Relaxed structures from a DFT study of Ba on Si's site in HfSiO4 (I41/amd)

They can include metastable forms and reference structures, such as a clean host or a free molecule. Learned potentials proposed many of the starting structures, and made any amorphous part.

A periodic cell (BaHf16O64Si15, charge -2), relaxed in r2SCAN with forces of up to 0.17 eV/Å left:
96
Lattice="6.5812 -6.5812 5.9708 6.5812 6.5812 5.9708 -6.5812 -6.5812 5.9708" pbc="T T T"
O 1.21 -1.616 2.637
O -1.233 -1.521 2.663
Si 0.004 -1.615 3.715
Hf 3.124 1.638 3.75
O 3.309 -0.436 4.144
O 3.297 -2.862 4.153
O -0.019 -2.873 4.757
O 0.061 -0.472 4.868
Hf -0.046 -4.938 5.189
Si 3.31 -1.648 5.214
O -4.425 -5.042 5.506
O 2.027 -4.962 5.616
O -2.07 -4.941 5.643
O 4.497 -4.886 5.676
O 2.162 1.65 5.724
O 4.568 1.644 5.675
O 2.1 -1.677 6.293
O 4.518 -1.656 6.297
Hf 6.636 -1.652 6.555
Hf 6.601 5.026 6.617
Si -3.327 -4.949 6.694
Si 3.223 -4.943 6.676
O 7.049 -3.528 6.663
Hf 0.018 -1.653 6.683
O 6.739 -6.235 6.79
Si 3.37 1.644 6.758
O -0.039 -6.144 7.083
O -0.038 -3.732 7.087
O 6.627 0.448 7.113
O 6.613 2.869 7.124
O -3.364 -3.703 7.727
O -3.355 -6.163 7.763
O 3.299 -6.142 7.772
O 3.217 -3.742 7.778
O 3.349 0.412 7.81
O 3.352 2.864 7.824
Hf -3.33 -8.216 8.19
Hf 3.279 -8.242 8.191
Si -0.14 -4.939 8.174
Ba 5.836 -4.651 8.223
Hf 3.282 -1.647 8.19
Si 6.598 1.656 8.197
O -1.247 -8.125 8.515
O -1.229 -1.709 8.543
O 1.208 -8.105 8.552
O 1.228 -1.772 8.575
O 5.386 -1.787 8.578
O 7.816 -1.649 8.626
O -1.339 -4.93 9.24
O 1.05 -4.94 9.288
O 5.359 1.636 9.262
O 7.765 1.638 9.324
O 7.778 -4.997 9.548
Si -0.035 -8.138 9.589
Si -0.011 -1.714 9.617
Hf 3.057 -4.981 9.696
Si 6.592 -1.671 9.676
Hf 3.274 1.625 9.688
Hf 9.852 1.647 9.727
O 3.152 -7.063 10.033
O 3.293 -9.459 10.121
O 3.235 -2.879 10.061
O 9.874 -2.86 10.097
O 3.338 -0.471 10.074
O 9.914 -0.424 10.139
O 4.861 -5.091 10.318
O -0.114 -9.392 10.549
O -0.015 -0.463 10.595
O -0.009 -6.957 10.718
O -0.016 -2.897 10.734
O 6.542 -0.44 10.735
O 6.579 -2.873 10.777
Hf 0.095 -11.508 11.102
Si 3.295 -8.209 11.16
Hf -0.04 -4.915 11.219
Si 3.292 -1.687 11.155
Si 9.888 -1.656 11.181
Hf 6.648 -4.975 11.352
O 2.283 -4.945 11.618
O 4.524 -8.166 12.219
O 2.118 -8.087 12.25
O 2.084 -1.685 12.226
O 4.501 -1.719 12.232
O 8.666 -1.622 12.246
O 11.089 -1.678 12.27
O 4.951 -4.888 12.626
Hf 6.583 -1.655 12.639
Si 3.381 -4.928 12.84
O 6.845 -6.23 13.186
O 6.87 -3.636 13.176
O 3.137 -6.161 13.873
O 3.096 -3.697 13.863
Si 6.505 -4.925 14.124
Hf 3.269 -8.229 14.161
O 7.78 -4.927 15.229
O 5.332 -4.94 15.256

A periodic cell (BaHf16O64Si15), relaxed in r2SCAN with forces of up to 0.39 eV/Å left:
96
Lattice="6.5812 -6.5812 5.9708 6.5812 6.5812 5.9708 -6.5812 -6.5812 5.9708" pbc="T T T"
O 1.228 -1.635 2.626
O -1.217 -1.474 2.661
Si 0.028 -1.608 3.708
Hf 3.186 1.647 3.752
O 3.302 -2.866 4.15
O 3.312 -0.429 4.142
O -0.005 -2.857 4.756
O 0.084 -0.431 4.837
Hf -0.024 -4.943 5.163
Si 3.308 -1.645 5.211
O -4.429 -4.963 5.546
O 2.031 -4.954 5.583
O -2.063 -4.944 5.645
O 4.5 -4.92 5.673
O 4.566 1.648 5.655
O 2.214 1.622 5.795
O 4.513 -1.659 6.298
O 2.094 -1.639 6.294
Si 3.214 -4.939 6.648
Hf 6.62 -1.698 6.598
Hf 6.612 4.999 6.609
Si -3.311 -4.936 6.71
Hf 0.004 -1.655 6.671
O 6.76 -6.244 6.834
O 6.819 -3.62 6.819
Si 3.445 1.637 6.803
O -0.047 -6.149 7.069
O -0.041 -3.725 7.067
O 6.594 0.425 7.116
O 6.599 2.857 7.119
O -3.345 -6.151 7.777
O 3.245 -6.128 7.771
O 3.205 -3.752 7.773
O -3.335 -3.703 7.755
O 3.416 0.408 7.841
O 3.401 2.863 7.843
Si -0.174 -4.936 8.131
Hf 3.291 -8.254 8.18
Hf -3.309 -8.19 8.195
Hf 3.296 -1.635 8.184
Si 6.607 1.64 8.188
Ba 5.75 -4.869 8.385
O -1.226 -8.172 8.547
O 1.221 -8.127 8.549
O -1.222 -1.717 8.534
O 5.38 -1.831 8.603
O 1.228 -1.725 8.564
O 7.821 -1.648 8.614
O -1.333 -4.934 9.232
O 1.025 -4.942 9.246
O 5.396 1.639 9.285
O 7.813 1.621 9.272
Si -0.004 -8.173 9.616
Hf 2.919 -4.959 9.601
O 7.815 -4.936 9.585
Si -0.011 -1.705 9.617
Si 6.603 -1.69 9.677
Hf 3.329 1.63 9.734
Hf 9.892 1.651 9.704
O 3.176 -7.008 10.035
O 3.312 -9.428 10.094
O 3.269 -2.932 10.076
O 9.887 -2.86 10.105
O 3.329 -0.491 10.082
O 9.908 -0.421 10.098
O 0.007 -9.42 10.606
O -0.027 -0.461 10.613
O -0.008 -6.975 10.721
O 4.784 -5.122 10.704
O -0.002 -2.906 10.717
O 6.561 -0.455 10.734
O 6.583 -2.894 10.789
Si 3.291 -8.195 11.148
Hf 0.092 -11.525 11.184
Hf -0.067 -4.937 11.208
Si 3.309 -1.706 11.161
Si 9.891 -1.641 11.169
Hf 6.862 -4.932 11.381
O 2.12 -4.96 11.562
O 4.64 -4.52 12.036
O 2.104 -8.157 12.241
O 4.523 -8.155 12.2
O 2.096 -1.719 12.226
O 4.513 -1.675 12.245
O 8.667 -1.64 12.239
O 11.088 -1.648 12.268
Hf 6.581 -1.638 12.653
Si 3.185 -4.895 12.77
O 6.63 -6.157 13.149
O 6.771 -3.685 13.186
O 3.268 -6.15 13.757
O 3.164 -3.699 13.831
Hf 3.281 -8.243 14.149
Si 6.626 -4.929 14.225
O 5.359 -4.909 15.224
O 7.863 -4.979 15.257

A periodic cell (BaHf16O64Si15, charge +2, atomic moments summing to 1.7 μB), relaxed in r2SCAN with forces of up to 0.18 eV/Å left:
96
Lattice="6.5812 -6.5812 5.9708 6.5812 6.5812 5.9708 -6.5812 -6.5812 5.9708" pbc="T T T"
O 1.214 -1.64 2.621
O -1.198 -1.498 2.654
Si 0.028 -1.615 3.734
Hf 3.181 1.639 3.744
O 3.307 -0.435 4.146
O 3.303 -2.871 4.154
O 0.002 -2.867 4.774
O 0.079 -0.445 4.856
Hf -0.021 -4.939 5.203
Si 3.313 -1.649 5.222
O -4.46 -4.988 5.534
O 2.049 -4.97 5.604
O -2.072 -4.941 5.652
O 4.537 -4.913 5.656
O 4.577 1.647 5.668
O 2.213 1.631 5.773
O 2.103 -1.649 6.319
O 4.538 -1.65 6.298
Si 3.253 -4.943 6.645
O 6.832 -3.523 6.591
O 6.729 -6.269 6.732
Si -3.33 -4.944 6.699
Hf 0.001 -1.662 6.682
Hf 6.609 -1.495 6.703
Hf 6.599 4.843 6.71
Si 3.437 1.639 6.799
O -0.061 -6.154 7.087
O -0.049 -3.722 7.09
O 6.593 0.478 7.142
O 6.598 2.849 7.144
O -3.359 -6.158 7.773
O 3.335 -6.119 7.787
O 3.241 -3.751 7.776
O -3.381 -3.71 7.752
O 3.416 0.409 7.842
O 3.399 2.86 7.85
Si -0.191 -4.938 8.142
Hf 3.29 -8.257 8.197
Hf -3.299 -8.196 8.2
Hf 3.276 -1.63 8.202
Si 6.609 1.663 8.242
Ba 5.826 -4.701 8.317
O -1.222 -8.184 8.58
O 1.222 -8.128 8.571
O 5.398 -1.817 8.591
O -1.22 -1.688 8.584
O 1.221 -1.694 8.609
O 7.797 -1.643 8.597
O -1.34 -4.932 9.257
O 1.009 -4.948 9.255
O 5.396 1.643 9.312
O 7.826 1.633 9.293
O 7.793 -4.994 9.539
Si 0.004 -8.157 9.633
Hf 2.913 -4.968 9.59
Si -0.01 -1.696 9.661
Si 6.604 -1.679 9.701
Hf 3.338 1.624 9.739
Hf 9.883 1.646 9.695
O 3.172 -7.015 10.046
O 3.294 -9.435 10.109
O 3.268 -2.936 10.079
O 9.866 -2.863 10.104
O 3.33 -0.496 10.092
O 9.906 -0.425 10.103
O -0.009 -9.485 10.569
O 4.799 -5.131 10.603
O -0.044 -0.428 10.685
O -0.007 -6.999 10.772
O -0.003 -2.885 10.769
O 6.585 -2.911 10.762
O 6.569 -0.453 10.754
Hf 0.074 -11.528 11.017
Si 3.276 -8.199 11.165
Hf -0.069 -4.927 11.184
Si 3.297 -1.713 11.173
Si 9.892 -1.647 11.179
Hf 6.856 -4.956 11.352
O 2.106 -4.965 11.563
O 4.647 -4.559 11.926
O 4.509 -8.177 12.228
O 2.07 -1.724 12.233
O 2.076 -8.131 12.25
O 4.505 -1.684 12.26
O 11.104 -1.67 12.271
O 8.673 -1.632 12.262
Si 3.206 -4.906 12.744
Hf 6.58 -1.637 12.658
O 6.624 -6.169 13.122
O 6.754 -3.681 13.155
O 3.282 -6.151 13.752
O 3.209 -3.705 13.806
Hf 3.294 -8.243 14.155
Si 6.625 -4.933 14.167
O 7.856 -4.995 15.212
O 5.375 -4.927 15.196

A periodic cell (BaHf16O64Si15, charge +4), relaxed in r2SCAN with forces of up to 0.36 eV/Å left:
96
Lattice="6.5812 -6.5812 5.9708 6.5812 6.5812 5.9708 -6.5812 -6.5812 5.9708" pbc="T T T"
O 1.194 -1.568 2.597
O -1.215 -1.504 2.745
O 1.424 1.233 3.667
Si 0.112 -1.628 3.797
Hf 3.508 1.61 3.84
O 3.295 -2.874 4.119
O 3.333 -0.446 4.155
O 0.014 -2.899 4.753
O 0.043 -0.463 4.906
Hf 0.021 -4.951 5.204
Si 3.284 -1.671 5.216
O 4.522 -5.057 5.611
O -2.112 -4.929 5.597
O 2.081 -4.895 5.602
O 4.587 1.642 5.67
O -4.663 -4.931 5.82
O 2.13 1.677 5.759
O 2.077 -1.683 6.314
O 4.51 -1.604 6.271
Hf 6.552 -1.448 6.601
Si -3.269 -4.965 6.713
Si 3.286 -4.96 6.691
Hf 6.624 4.803 6.665
O 6.172 -3.57 6.75
Hf 0.006 -1.655 6.765
Si 3.374 1.653 6.77
O 0.01 -6.127 7.092
O -0.005 -3.702 7.098
O 6.634 0.501 7.087
O 6.573 2.891 7.162
O -3.267 -6.167 7.798
O 3.109 -6.158 7.777
O -3.295 -3.751 7.83
O 3.39 -3.754 7.79
O 3.358 0.433 7.829
O 3.405 2.878 7.828
Hf -3.264 -8.24 8.184
Hf 3.184 -8.223 8.194
Si 0.026 -4.912 8.162
Ba 7.288 -4.307 8.167
Hf 3.3 -1.651 8.2
Si 6.604 1.651 8.221
O 5.552 -6.369 8.258
O 1.184 -8.164 8.553
O -1.224 -8.138 8.552
O 7.782 -1.708 8.558
O 5.371 -1.587 8.568
O -1.197 -1.586 8.659
O 1.224 -1.595 8.651
O 5.273 -5.523 9.24
O -1.148 -4.916 9.278
O 1.207 -4.878 9.275
O 5.398 1.612 9.292
O 7.817 1.623 9.277
Si -0.023 -8.127 9.623
Hf 3.178 -4.944 9.679
Si 6.561 -1.657 9.662
Si 0.02 -1.56 9.737
Hf 3.349 1.636 9.678
Hf 9.852 1.629 9.675
O 3.289 -9.446 10.096
O 3.229 -7.02 10.111
O 3.309 -2.866 10.077
O 9.909 -2.89 10.128
O 9.854 -0.452 10.093
O 3.269 -0.412 10.128
O 6.564 -3.04 10.541
O -0.001 -9.36 10.641
O 0.004 -6.928 10.722
O 0.017 -2.819 10.789
O 6.609 -0.495 10.78
O 0.017 -0.378 10.899
Hf -0.055 -11.395 10.955
Si 3.283 -8.242 11.193
Hf 0.06 -4.887 11.17
Si 3.302 -1.655 11.168
Si 9.892 -1.658 11.196
Hf 6.648 -4.988 11.349
O 4.54 -4.939 11.538
O 2.091 -4.903 11.593
O 4.526 -1.679 12.232
O 8.65 -1.707 12.249
O 2.051 -8.268 12.257
O 4.505 -8.239 12.282
O 2.08 -1.66 12.258
O 11.108 -1.612 12.307
Si 3.338 -4.928 12.651
Hf 6.574 -1.602 12.655
O 6.604 -6.136 13.131
O 6.597 -3.686 13.068
O 3.312 -6.15 13.73
O 3.313 -3.722 13.739
Si 6.616 -4.888 14.15
Hf 3.332 -8.197 14.178
O 5.375 -4.897 15.197
O 7.824 -4.885 15.234

A periodic cell (BaHf16O64Si15, charge -1, atomic moments summing to 0.9 μB), relaxed in r2SCAN with forces of up to 0.21 eV/Å left:
96
Lattice="6.5812 -6.5812 5.9708 6.5812 6.5812 5.9708 -6.5812 -6.5812 5.9708" pbc="T T T"
O 1.214 -1.616 2.639
O -1.226 -1.511 2.669
Si 0.011 -1.61 3.722
Hf 3.135 1.637 3.766
O 3.3 -2.869 4.151
O 3.31 -0.438 4.152
O -0.013 -2.871 4.761
O 0.068 -0.474 4.884
Hf -0.026 -4.937 5.189
Si 3.308 -1.654 5.216
O -4.422 -5.015 5.529
O 2.04 -4.962 5.611
O -2.063 -4.944 5.65
O 4.512 -4.887 5.67
O 4.553 1.645 5.673
O 2.154 1.645 5.765
O 2.102 -1.668 6.304
O 4.523 -1.666 6.296
Hf 6.626 -1.601 6.577
Hf 6.599 5.028 6.636
Si -3.317 -4.949 6.71
Si 3.236 -4.943 6.67
O 7.017 -3.541 6.697
Hf 0.009 -1.663 6.683
O 6.725 -6.217 6.807
Si 3.379 1.645 6.779
O -0.051 -6.152 7.085
O -0.041 -3.735 7.082
O 6.61 0.452 7.119
O 6.599 2.875 7.127
O -3.356 -3.708 7.748
O -3.344 -6.165 7.776
O 3.296 -6.134 7.78
O 3.221 -3.745 7.784
O 3.372 0.412 7.828
O 3.366 2.866 7.841
Hf -3.324 -8.213 8.198
Hf 3.291 -8.24 8.196
Si -0.157 -4.943 8.162
Ba 5.86 -4.586 8.235
Hf 3.283 -1.639 8.194
Si 6.604 1.666 8.2
O -1.239 -8.152 8.539
O -1.227 -1.719 8.548
O 1.213 -8.126 8.554
O 1.228 -1.755 8.579
O 5.388 -1.77 8.582
O 7.809 -1.645 8.619
O -1.333 -4.928 9.251
O 1.048 -4.942 9.259
O 5.38 1.639 9.279
O 7.785 1.638 9.31
Si -0.021 -8.159 9.605
O 7.787 -4.998 9.566
Si -0.013 -1.711 9.621
Hf 3.003 -4.972 9.664
Si 6.596 -1.663 9.685
Hf 3.324 1.629 9.721
Hf 9.867 1.646 9.707
O 3.307 -9.443 10.117
O 3.148 -7.034 10.059
O 3.257 -2.906 10.082
O 9.869 -2.86 10.107
O 3.335 -0.483 10.084
O 9.913 -0.423 10.129
O 4.935 -5.142 10.18
O -0.051 -9.409 10.583
O -0.019 -0.455 10.598
O -0.011 -6.965 10.726
O -0.012 -2.891 10.739
O 6.552 -0.437 10.744
O 6.574 -2.874 10.778
Hf 0.095 -11.542 11.12
Si 3.291 -8.204 11.167
Hf -0.058 -4.906 11.207
Si 3.296 -1.697 11.168
Si 9.885 -1.651 11.184
Hf 6.691 -4.975 11.347
O 2.17 -4.946 11.589
O 4.515 -8.17 12.229
O 2.081 -1.69 12.231
O 4.502 -1.705 12.248
O 2.103 -8.122 12.252
O 4.774 -4.871 12.255
O 11.087 -1.664 12.273
O 8.663 -1.632 12.252
Hf 6.578 -1.652 12.649
Si 3.29 -4.928 12.787
O 6.747 -6.204 13.186
O 6.772 -3.678 13.176
O 3.161 -6.159 13.838
O 3.12 -3.707 13.841
Hf 3.274 -8.237 14.166
Si 6.613 -4.935 14.19
O 5.355 -4.935 15.212
O 7.843 -4.946 15.256

A periodic cell (BaHf16O64Si15, charge +1, atomic moments summing to 0.9 μB), relaxed in r2SCAN with forces of up to 0.35 eV/Å left:
96
Lattice="6.5812 -6.5812 5.9708 6.5812 6.5812 5.9708 -6.5812 -6.5812 5.9708" pbc="T T T"
O 1.223 -1.642 2.618
O -1.204 -1.468 2.65
Si 0.031 -1.61 3.715
Hf 3.193 1.647 3.75
O 3.302 -2.868 4.148
O 3.308 -0.431 4.142
O -0.01 -2.86 4.759
O 0.091 -0.433 4.839
Hf -0.026 -4.942 5.175
Si 3.306 -1.647 5.213
O -4.451 -4.962 5.546
O 2.038 -4.952 5.592
O -2.074 -4.946 5.643
O 4.513 -4.919 5.665
O 4.568 1.649 5.659
O 2.212 1.621 5.786
O 4.52 -1.653 6.294
O 2.096 -1.647 6.302
Si 3.231 -4.939 6.649
Hf 6.608 -1.609 6.632
Hf 6.602 4.926 6.642
Si -3.322 -4.937 6.706
Hf 0.003 -1.658 6.673
O 6.748 -6.242 6.813
O 6.824 -3.607 6.778
Si 3.438 1.637 6.802
O -0.055 -6.151 7.075
O -0.051 -3.724 7.071
O 6.591 0.439 7.121
O 6.595 2.856 7.126
O -3.35 -6.151 7.777
O 3.272 -6.126 7.777
O 3.231 -3.753 7.779
O -3.341 -3.706 7.757
O 3.413 0.408 7.842
O 3.397 2.862 7.845
Si -0.18 -4.936 8.132
Hf 3.287 -8.254 8.184
Hf -3.304 -8.189 8.197
Hf 3.292 -1.636 8.19
Si 6.604 1.646 8.205
Ba 5.814 -4.848 8.34
O -1.221 -8.19 8.568
O 1.22 -8.138 8.561
O 5.391 -1.828 8.59
O -1.219 -1.699 8.555
O 1.227 -1.716 8.578
O 7.812 -1.642 8.603
O -1.332 -4.935 9.242
O 1.019 -4.939 9.247
O 5.394 1.64 9.292
O 7.817 1.626 9.274
Si 0.002 -8.179 9.632
Hf 2.915 -4.959 9.592
O 7.814 -4.94 9.571
Si -0.006 -1.696 9.633
Si 6.605 -1.687 9.682
Hf 3.331 1.628 9.736
Hf 9.883 1.651 9.701
O 3.166 -7.012 10.04
O 3.313 -9.43 10.095
O 3.267 -2.932 10.082
O 9.881 -2.859 10.105
O 3.329 -0.492 10.085
O 9.905 -0.419 10.098
O 0.017 -9.427 10.642
O -0.009 -6.981 10.739
O 4.793 -5.15 10.659
O -0.003 -2.895 10.738
O -0.016 -0.454 10.651
O 6.561 -0.453 10.737
O 6.583 -2.897 10.782
Hf 0.069 -11.53 11.118
Si 3.284 -8.199 11.154
Hf -0.071 -4.932 11.195
Si 3.304 -1.705 11.167
Si 9.889 -1.64 11.172
Hf 6.861 -4.935 11.378
O 2.112 -4.961 11.562
O 4.642 -4.525 11.974
O 2.088 -8.167 12.242
O 4.515 -8.16 12.212
O 2.082 -1.711 12.227
O 8.668 -1.635 12.248
O 4.507 -1.675 12.255
O 11.093 -1.654 12.266
Hf 6.58 -1.637 12.654
Si 3.195 -4.897 12.755
O 6.622 -6.16 13.139
O 6.759 -3.685 13.174
O 3.279 -6.149 13.748
O 3.188 -3.701 13.816
Hf 3.286 -8.245 14.153
Si 6.624 -4.93 14.204
O 7.852 -4.98 15.248
O 5.371 -4.91 15.225

A periodic cell (BaHf16O64Si15, charge +3, atomic moments summing to 0.8 μB), relaxed in r2SCAN with forces of up to 0.27 eV/Å left:
96
Lattice="6.5812 -6.5812 5.9708 6.5812 6.5812 5.9708 -6.5812 -6.5812 5.9708" pbc="T T T"
O 1.232 -1.632 2.638
O -1.211 -1.527 2.661
Si 0.024 -1.608 3.716
Hf 3.25 1.623 3.77
O 3.353 -2.883 4.171
O 3.318 -0.439 4.162
O -0.004 -2.849 4.78
O 0.072 -0.435 4.839
Hf -0.019 -4.927 5.221
Si 3.331 -1.654 5.238
O -4.513 -4.997 5.599
O 2.059 -4.973 5.622
O 4.546 -4.978 5.653
O -2.098 -4.942 5.659
O 4.578 1.637 5.677
O 2.207 1.649 5.76
O 2.105 -1.661 6.307
O 4.54 -1.599 6.341
Si -3.338 -4.963 6.724
Si 3.27 -4.967 6.658
Hf -0.001 -1.691 6.657
Hf 6.598 4.966 6.67
Hf 6.603 -1.303 6.836
Si 3.423 1.651 6.802
O 6.669 -6.169 6.89
O -0.074 -6.185 7.104
O -0.048 -3.754 7.086
O 6.582 2.953 7.143
O 6.633 0.612 7.154
O -3.319 -6.172 7.802
O 3.346 -6.125 7.81
O 3.296 -3.752 7.771
O -3.414 -3.73 7.78
O 3.403 0.426 7.849
O 3.386 2.867 7.86
Si -0.17 -4.966 8.148
Hf 3.312 -8.252 8.216
Hf -3.307 -8.212 8.208
Ba 5.956 -4.325 8.209
Hf 3.243 -1.606 8.206
Si 6.605 1.806 8.264
O -1.232 -1.756 8.547
O -1.217 -8.221 8.616
O 1.217 -8.17 8.612
O 1.209 -1.757 8.562
O 5.391 -1.663 8.639
O 7.766 -1.702 8.605
O 1.025 -4.997 9.257
O -1.317 -4.944 9.268
O 5.393 1.683 9.326
O 7.825 1.707 9.307
O 7.803 -5.026 9.526
Hf 2.94 -4.968 9.579
Si -0.018 -1.788 9.607
Si 0.001 -8.159 9.66
Hf 3.327 1.634 9.75
Hf 9.883 1.635 9.696
Si 6.605 -1.634 9.754
O 3.246 -9.438 10.135
O 3.16 -7.006 10.082
O 3.255 -2.911 10.073
O 9.859 -2.88 10.12
O 3.304 -0.474 10.106
O 9.87 -0.446 10.09
O 4.867 -5.069 10.444
O 0.015 -9.642 10.507
O 0.005 -2.945 10.731
O -0.028 -0.574 10.654
O -0.015 -7.058 10.831
O 6.608 -2.914 10.755
O 6.608 -0.425 10.792
Hf 0.056 -11.785 11.019
Si 3.245 -8.197 11.187
Hf -0.051 -4.895 11.191
Si 3.299 -1.698 11.177
Si 9.873 -1.652 11.189
Hf 6.834 -4.994 11.366
O 2.114 -4.943 11.555
O 4.685 -4.713 11.866
O 0.055 -9.821 11.968
O 4.488 -8.187 12.236
O 2.079 -1.687 12.247
O 2.051 -8.124 12.292
O 4.521 -1.704 12.254
O 8.665 -1.646 12.285
O 11.098 -1.644 12.261
Si 3.221 -4.929 12.724
Hf 6.586 -1.661 12.691
O 6.653 -6.209 13.113
O 6.716 -3.727 13.173
O 3.251 -6.161 13.752
O 3.268 -3.724 13.783
Hf 3.307 -8.255 14.16
Si 6.628 -4.992 14.177
O 7.854 -5.081 15.225
O 5.37 -5.044 15.194

A periodic cell (BaHf16O64Si15, charge -1, atomic moments summing to 0.9 μB), relaxed in r2SCAN with forces of up to 0.12 eV/Å left:
96
Lattice="6.5812 -6.5812 5.9708 6.5812 6.5812 5.9708 -6.5812 -6.5812 5.9708" pbc="T T T"
O 1.218 -1.625 2.629
O -1.227 -1.603 2.68
Si 0.019 -1.647 3.718
Hf 3.161 1.623 3.759
O 3.298 -2.875 4.139
O 3.319 -0.449 4.157
O 0.014 -2.906 4.764
O 0.125 -0.535 4.9
Hf 0.003 -4.95 5.209
Si 3.32 -1.67 5.216
O -4.41 -5.068 5.515
O 2.075 -4.957 5.62
O 4.515 1.636 5.646
O -2.04 -4.962 5.654
O 4.531 -4.881 5.681
O 2.09 1.635 5.782
O 2.124 -1.691 6.316
O 4.546 -1.692 6.286
Hf 6.639 -1.531 6.546
O 7.161 -3.502 6.63
Si -3.299 -4.966 6.7
Si 3.264 -4.966 6.71
Hf 0.025 -1.698 6.688
Hf 6.594 5.052 6.657
O 6.664 -6.183 6.837
Si 3.344 1.637 6.762
O 0.009 -6.172 7.105
O 0.015 -3.757 7.097
O 6.586 0.463 7.111
O 6.569 2.885 7.131
O -3.34 -3.721 7.738
O -3.326 -6.166 7.787
O 3.283 -6.179 7.778
O 3.29 -3.76 7.817
O 3.367 0.399 7.809
O 3.367 2.851 7.832
Hf -3.314 -8.214 8.195
Hf 3.302 -8.241 8.193
Si -0.044 -4.962 8.191
Ba 5.949 -4.326 8.19
Hf 3.291 -1.656 8.193
Si 6.598 1.676 8.198
O 1.213 -8.204 8.543
O -1.236 -8.148 8.537
O -1.216 -1.733 8.555
O 1.236 -1.735 8.58
O 5.399 -1.663 8.567
O 7.818 -1.648 8.616
O -1.254 -4.935 9.257
O 1.17 -4.949 9.278
O 5.391 1.619 9.291
O 7.806 1.625 9.285
O 7.813 -5.019 9.548
Si -0.017 -8.183 9.597
Si -0.003 -1.71 9.626
Si 6.601 -1.632 9.679
Hf 3.333 1.611 9.699
Hf 9.885 1.64 9.717
O 5.134 -5.523 9.767
Hf 3.161 -5.005 9.841
O 3.288 -9.482 10.131
O 3.148 -7.07 10.091
O 3.332 -2.912 10.102
O 9.884 -2.872 10.094
O 3.329 -0.49 10.072
O 9.908 -0.436 10.125
O -0.078 -9.426 10.582
O -0.002 -0.454 10.604
O 0.01 -6.977 10.708
O -0.004 -2.881 10.744
O 6.514 -2.897 10.71
O 6.587 -0.442 10.768
Hf 0.092 -11.575 11.104
Si 3.303 -8.249 11.18
Hf -0.061 -4.888 11.179
Si 3.307 -1.687 11.172
Si 9.885 -1.668 11.18
Hf 6.628 -5.036 11.256
O 2.031 -4.957 11.651
O 4.483 -4.864 11.787
O 4.536 -8.23 12.226
O 2.084 -1.688 12.229
O 8.652 -1.689 12.234
O 2.124 -8.1 12.27
O 4.508 -1.664 12.253
O 11.088 -1.665 12.268
Hf 6.576 -1.669 12.645
Si 3.236 -4.93 12.764
O 6.592 -6.202 13.133
O 6.592 -3.723 13.104
O 3.253 -6.159 13.818
O 3.196 -3.712 13.825
Hf 3.295 -8.249 14.167
Si 6.584 -4.949 14.165
O 5.357 -4.953 15.225
O 7.836 -4.955 15.199

A periodic cell (BaHf16O64Si15, charge -2), relaxed in r2SCAN with forces of up to 0.20 eV/Å left:
96
Lattice="6.5812 -6.5812 5.9708 6.5812 6.5812 5.9708 -6.5812 -6.5812 5.9708" pbc="T T T"
O 0.336 0.272 0.773
O -1.195 -1.504 2.643
O 1.241 -1.652 2.664
Si 0.022 -1.624 3.722
Hf 3.145 1.63 3.762
O 3.316 -0.448 4.149
O 3.334 -2.88 4.17
O -0.022 -2.869 4.773
O 0.035 -0.451 4.849
Hf -0.035 -4.948 5.198
Si 3.324 -1.658 5.223
O -4.409 -4.954 5.513
O 2.039 -4.949 5.628
O -2.056 -4.949 5.655
O 4.511 -4.95 5.693
O 2.185 1.647 5.736
O 4.586 1.629 5.685
O 2.107 -1.694 6.292
O 4.527 -1.65 6.31
Hf 6.632 -1.708 6.601
Hf 6.633 4.968 6.601
Si -3.312 -4.952 6.705
Si 3.233 -4.95 6.69
O 6.925 -3.593 6.742
Hf 0.026 -1.655 6.687
Si 3.391 1.633 6.771
O -0.021 -6.155 7.094
O -0.026 -3.743 7.097
O 6.632 0.419 7.135
O 6.636 2.84 7.13
O 0.334 0.329 7.223
O -3.342 -6.182 7.757
O 3.27 -6.15 7.79
O 3.269 -3.751 7.79
O -3.347 -3.723 7.758
O 3.369 0.404 7.826
O 3.374 2.859 7.83
Hf -3.305 -8.236 8.202
Hf 3.299 -8.244 8.204
Si -0.123 -4.95 8.185
Ba 5.842 -4.949 8.226
Hf 3.294 -1.655 8.203
Si 6.613 1.632 8.21
O -1.221 -8.152 8.539
O -1.223 -1.731 8.544
O 1.236 -8.114 8.578
O 1.233 -1.794 8.571
O 5.38 -1.827 8.622
O 7.818 -1.672 8.627
O -1.323 -4.952 9.25
O 1.065 -4.95 9.302
O 5.373 1.633 9.274
O 7.78 1.643 9.336
Si -0.008 -8.161 9.614
O 7.799 -4.961 9.565
Si -0.004 -1.742 9.614
Hf 3.068 -4.945 9.715
Si 6.605 -1.695 9.692
Hf 3.284 1.632 9.694
Hf 9.864 1.63 9.742
O 3.334 -9.441 10.107
O 3.224 -7.037 10.063
O 3.188 -2.853 10.059
O 9.897 -2.871 10.116
O 3.335 -0.455 10.106
O 9.91 -0.44 10.149
O 4.865 -4.908 10.37
O -0.053 -9.416 10.582
O -0.028 -0.488 10.584
O 0.004 -6.981 10.74
O 0 -2.923 10.737
O 6.563 -0.444 10.737
O 6.643 -2.861 10.824
Hf 0.113 -11.531 11.109
Si 3.312 -8.21 11.171
Hf -0.024 -4.952 11.233
Si 3.307 -1.687 11.169
Si 9.904 -1.666 11.196
Hf 6.677 -4.949 11.37
O 2.307 -4.955 11.637
O 2.114 -8.156 12.246
O 4.526 -8.174 12.245
O 4.531 -1.734 12.231
O 2.118 -1.739 12.254
O 11.109 -1.672 12.279
O 8.69 -1.634 12.271
O 4.988 -5.022 12.682
Hf 6.608 -1.661 12.656
Si 3.407 -4.966 12.857
O 6.853 -3.653 13.194
O 3.109 -6.186 13.89
O 3.159 -3.72 13.873
Si 6.5 -4.962 14.126
Hf 3.273 -8.249 14.175
O 7.787 -4.942 15.236
O 5.345 -4.965 15.28
